First-principles data

| compound | space group | system | functional | calculated minimum direct band gap [eV] | experiment |
|---|---|---|---|---|---|
| monoclinic manganese phosphorus trisulfide | C2/m, #12 | - | LDA | 0.450 | band gap 3.0 eV (monoclinic) |
| rhombohedral LiAlSn2O6 | R3, #146 | - | PBEsol | 2.657 | - |
| rhombohedral KLiBi2O6 | R32, #155 | under 12 GPa pressure | PBE0@PBE | 2.018 | - |
| tetragonal Pb3ZrTi2O9 | P4/mmm, #123 | - | PBEsol | 1.593 | - |
| monoclinic HfZrN2O | Cm, #8 | - | PBEsol | 2.013 | - |
| ZrSSe | - | sheet | HSE06@PBE | 1.591 | - |
| monoclinic InGa2Al2As5 | Cm, #8 | - | r2SCAN | 1.277 | - |
| tetragonal Ca2ZrPbO6 | P4/mmm, #123 | - | HSE06@PBE | 4.269 | - |
| ilmenite-type zinc metastannate | R-3, #148 | - | HSE06@PBE | 3.388 | optical gap 3.7 eV (at an unstated temperature, by optical absorption) |
| tetragonal KLaAu4O8 | I-4, #82 | - | PBEsol | 1.662 | - |
| 4H-germanium carbide | P63mc, #186 | (0001) in-plane biaxial strain of +2%, no out-of-plane cell relaxation | HSE06 | 3.748 | - |
| BiSbTe3 | - | sheet | PBEsol | 1.005 | - |
| antimony(III) telluride | - | atomically thin sheet, -2% in-plane biaxial strain | PBE | 0.997 | - |
| orthorhombic BaCaTi2O6 | Cmcm, #63 | - | PBE | 1.905 | - |
| hexagonal InTaC2 | P63mc, #186 | cell parameters taken from InVC2 | PBEsol | 1.065 | - |
| trigonal Zn5HgS6 | P3m1, #156 | - | HSE06@PBE | 2.038 | - |